Computed values

We ran PBEsol+D3 on the (100) face of CsCdInP<sub>2</sub> (cesium cadmium indium phosphide) (C2/m) (slab thickness = 20.5 Å) and found that its VBM depth below vacuum is 3.58 eV. We ran HSEsol on the (11-20) face of CuZnTe<sub>2</sub> (copper zinc telluride) (P3m1) (slab thickness = 6.2 Å) and found that its vacuum work function is 5.74 eV. When silicon incorporated on the germanium sublattice (Si<sub>Ge</sub>) in Mg<sub>3</sub>Ge<sub>2</sub> (magnesium germanide) (P4<sub>3</sub>2<sub>1</sub>2) (1/16 substitution) is calculated with r2SCAN (remark: doubtful: it includes the strain energy of another functional's geometry), the substitution energy E<sub>sub</sub> is 0.33 eV. We ran LDA on a neutral oxygen vacancy (V<sub>O</sub>) in Ba<sub>2</sub>ZrRuO<sub>6</sub> (barium zirconium ruthenium oxide) (Fm-3m) (30-atom supercell) and found that its electronic density of states near the Fermi level (within about 0.4 eV) is 0.415 states/eV per atom, its spin polarisation in the vicinity of the Fermi level is -38.31 %, its net spin magnetization integrated over the cell is 5.438 μB and its maximum atom-resolved spin moment is 1.722 μB. We ran PBEsol on the (110) face of intermetallic PdNi<sub>4</sub>Cu<sub>4</sub> (I4/mmm) (slab thickness = 10.7 Å) and found that its vacuum work function is 4.99 eV. When the (110) face of intermetallic CaMgAu<sub>2</sub> (P4/mmm) (slab thickness = 4.8 Å) is calculated with PBEsol, the vacuum work function is 3.23 eV. When the (100) face of CoCrAs<sub>2</sub> (cobalt chromium arsenide) (Pmn2<sub>1</sub>) (slab thickness = 10.4 Å) is calculated with HISS, the magnetization M is 1.07 Bohr magnetons per atom. When a (001) film of Ba2CuP2O8 (about 13 Å thick) is calculated with PBEsol+DMFT (remark: not the ground state), the calculated energy band gap is 3.78 eV. When a (100) film of Sc2PdSi2 (about 13 Å thick (on the ordered crystal's own axes), with Lu for the outermost Sc) is calculated with r2SCAN, the electronic density of states near the Fermi level (within about 0.2 eV) is 0.551 states/eV per atom. We ran PET-OMat-S (machine-learned potential) on a neutral silicon self-interstitial (Si<sub>i</sub>) in Si<sub>5</sub>C (P2/m) (24-site supercell, μ_C at the C-rich limit) and found that its formation energy E<sub>f</sub> is 1.73 eV. We ran HSE06 on the (11-20) face of CsPbTlCl<sub>6</sub> (cesium lead thallium chloride) (P312) (slab thickness = 7.2 Å) and found that its γ<sub>surf</sub> is 0.06 J m-2. We ran optB88-vdW on hafnium incorporated on the niobium sublattice (Hf<sub>Nb</sub>) in intermetallic NbW<sub>7</sub> (P4/mmm) (1/4 substitution) and found that its electronic density of states near the Fermi level (within about 0.4 eV) is 0.421 states/eV per atom. We ran r²SCANh+SOC on Ge<sub>2</sub>HfTiO<sub>6</sub> (R3m) and found that its calculated largest E<sub>g</sub> near the Fermi energy is 3.267 eV and its calculated electronic gap between occupied and empty levels is 3.267 eV. We ran HSE06 on the (001) face of intermetallic CaLa<sub>5</sub>Au<sub>6</sub> (Immm) (slab thickness = 15.7 Å) and found that its calculated energy band gap is 0.00 eV. We ran HSE06+D3 on an isolated sheet of AuPS<sub>2</sub> (Pm) (3-layer-thick film) (remark: doubtful) and found that its VBM depth below vacuum is 4.93 eV. When calcium incorporated on the copper sublattice (Ca<sub>Cu</sub>) (site 1 of 5) in Cu<sub>2</sub>WO<sub>4</sub> (copper tungsten oxide) (P-1) (1/8 substitution) is calculated with DD-r²SCANH (remark: doubtful), the calculated largest E<sub>g</sub> near the Fermi energy is 1.155 eV. Experiment gives undoped Cu2WO4 (P1) a band gap of 1.97 eV (powder, diffuse reflectance).